Simulation summary

Crystal  Space group  Method  Remark  Highest optical phonon frequency at Γ [cm-1]  observed
TiS₃  Cmcm, no. 63  GFN1-xTB (tight binding)  doubtful: it relaxed to a cell whose proportions differ from the given one's by over 8%; without LO-TO splitting  508  TiS3 (monoclinic, P21/m): highest zone-centre phonon 556 cm⁻¹ (300 K, Raman spectroscopy)
SrSi2  P63mc  PBEsol  without LO-TO splitting  411  -